Calculated properties

formula, space group, case, method, remark, result, measured
CsPbF3, R3c, -, DFT-PBEsol, doubtful, length of lattice vector c 16.21 Å; average nearest-neighbor distance 2.504 Å, "a = 6.85, c = 16.12 Å (diffraction)"
AgCdC12, P6/mmm, -, DFT-PBEsol, doubtful, length of lattice vector c 12.82 Å, -
alpha-silicon nitride, -, -0.5% (10-10) biaxial strain, DFT-PBEsol, -, length of lattice vector c 5.605 Å; D_calc 3.184 g/cc; average nearest-neighbor distance 1.728 Å; minimum first-shell distance around Si 1.720 Å; longest Si–X distance (X = first-shell neighbor) 1.749 Å; out-of-plane strain normal to (10-10) 0.338 %, "unstrained Si3N4 (α, P31c): c = 5.617 Å (X-ray diffraction), density 3.2 g/cm³ (ceramic, hot pressed)"
tetragonal Zr2CN, P4/mmm, -1.5% (100) biaxial strain, DFT-PBEsol, -, length of lattice vector c 4.543 Å; D_calc 7.213 g/cc; average nearest-neighbor distance 2.272 Å; minimum first-shell distance around C 2.272 Å; longest C–X distance (X = first-shell neighbor) 2.299 Å; out-of-plane strain normal to (100) 0.896 %, -